CdHg2SeTe2 (P3m1) by MACE-MPA-0 (machine-learned potential) => average volume per atom 34.7 A^3/atom
WC-type tantalum nitride by LAK => average volume per atom 11.1 A^3/atom; vs experimental value: volume = 10.78 Å³/atom (diffraction)
CaZnF4 (Cmmm) by DFT (PBEsol) => average volume per atom 13.5 A^3/atom; vs experimental value: CaZnF4 (I41/a): volume = 13.00 Å³/atom (diffraction)
rock-salt magnesium selenide (Fm-3m, no. 225) by r2SCAN meta-GGA => average volume per atom 20.5 A^3/atom
SnSiGe2O8 (Imm2, no. 44) by TPSS => average volume per atom 9.9 A^3/atom
pyrite-type palladium diarsenide by DFT (PBEsol) => average volume per atom 17.9 A^3/atom; vs experimental value: volume = 17.87 Å³/atom (diffraction)
B2 YZn (Pm-3m, no. 221) by DFT (PBEsol) => average volume per atom 21.6 A^3/atom; vs experimental value: volume = 22.90 Å³/atom (diffraction)
PtPdNi2 (Pmmm, no. 47) by EAM (force field) => average volume per atom 12.8 A^3/atom
Li4TeSeO8 (Amm2) by r2SCAN meta-GGA => average volume per atom 11.4 A^3/atom
WMoSi4 (C2/m, no. 12) by DFT (PBE) => average volume per atom 13.6 A^3/atom
zinc fluoride (ZnF2) (Fm-3m, no. 225) by revPBE => average volume per atom 11.1 A^3/atom; vs experimental value: ZnF2 (P42/mnm): volume = 11.55 Å³/atom (diffraction)
AlBN2 (P-6m2, no. 187) by DFT-LDA => average volume per atom 10.9 A^3/atom